Experiment gives unstrained Cu2MgS4Si (Pmn21) a volume of 18.83 Å³/atom (293 K, diffraction). We ran SCAN+rVV10 on wurtz-stannite Cu₂MgS₄Si (biaxial ε∥ = -1.2%, (010) plane) and found that its cell volume per atom is 18.1 Å3/atom.
We ran GGA-PBEsol on ScZr3Al2 (P-4m2) and found that its cell volume per atom is 20.8 Å3/atom.
When BeTe₄Zn₃ (P4̄3m) (biaxial ε∥ = +1.5%, (001) plane) is calculated with BLYP+D3(BJ)-ATM, the cell volume per atom is 26.8 Å3/atom.
We ran r²SCAN on ordered Cs₀.₅Rb₀.₅BrF (I4mm) (at 2 GPa) and found that its cell volume per atom is 26.7 Å3/atom.
We ran GGA-PBEsol on MgPtSbZn (F4̄3m) and found that its cell volume per atom is 17.9 Å3/atom.
When Au₄HfSc (P4/mmm) is calculated with r²SCAN+SOC, the cell volume per atom is 18.2 Å3/atom.
We ran SCAN on Nb6As5P (P-62m) and found that its cell volume per atom is 17.3 Å3/atom.
We ran HSE on chalcopyrite In₀.₅Ga₀.₅Sb and found that its cell volume per atom is 31.9 Å3/atom.
We ran r²SCAN on CSbTa₂ (P6₃/mmc) and found that its cell volume per atom is 15.8 Å3/atom.
When Cd₂LaZn₃ (P6/mmm) is calculated with GGA-PBEsol, the cell volume per atom is 19.9 Å3/atom.
We ran GFN1-xTB (tight binding) on AlBGa₃P₅ (R3m) (ε_[112̄0] = -2.25%, uniaxial) and found that its cell volume per atom is 20.0 Å3/atom.
We ran r²SCAN on Bi₂CaO₆Sn (R3) and found that its cell volume per atom is 14.8 Å3/atom.